MgPb2SnTe3S (Pm) by PET-OMat-S (machine-learned potential) => V/N 31.7 Å^3/atom
rhombohedral ScAs3Se6 (R3m) by PET-OMAD-S+D3(BJ) (machine-learned potential) => V/N 21.4 Å^3/atom
orthorhombic TaMoRuPt (Ama2) by r2SCAN+SOC => V/N 15.6 Å^3/atom
tetragonal NbW3 (P4/mmm) by TM => V/N 16.2 Å^3/atom
cubic IrPdCuAl (F-43m), +0.5% uniaxial strain along [110] by MACE-MPA-0 (machine-learned potential) => V/N 13.7 Å^3/atom
monoclinic H4SnP2F2 (C2/m), -2% biaxial strain in the (001) plane by PET-OMAD-S+D3(BJ) (machine-learned potential) => V/N 13.3 Å^3/atom
B19 MoRh (Pmma), +2.4% uniaxial strain along [010] by AM05 => V/N 14.4 Å^3/atom
tetragonal Sr4Ti3O10 (I4/mmm), +0.8% biaxial strain in the (110) plane by rigid-ion Morse (force field) => V/N 13.0 Å^3/atom
Al4Pt2GaSi (P-6m2) by PET-OMAD-S (machine-learned potential) => V/N 16.0 Å^3/atom
trigonal SrAlSi2 (P-3m1) by DFT (r2SCAN) => V/N 22.9 Å^3/atom
tetragonal VGe2 (vanadium digermanide) (I4/mmm) by DFT (PBEsol) => V/N 14.3 Å^3/atom
rhombohedral NaBiTe2 (R-3m) by hybrid DFT (HSE06) => V/N 32.8 Å^3/atom
orthorhombic YSF (yttrium sulfide fluoride) (Pnma) by r2SCAN+D3(BJ) => V/N 20.2 Å^3/atom; vs measured: YSF (P63/mmc): volume 19.88 Å³/atom (diffraction)
tetragonal IrCu3 (I4/mmm) by PET-MAD-S 1.6 (machine-learned potential) => V/N 12.3 Å^3/atom
La3RuZn2 (P4/mmm), -0.8% biaxial strain in the (001) plane by DFT (PBEsol) => V/N 23.9 Å^3/atom
Mg2Hg2Se3Te (R3m), +1% biaxial strain in the (11-20) plane by MACE-MPA-0 (machine-learned potential) => V/N 31.2 Å^3/atom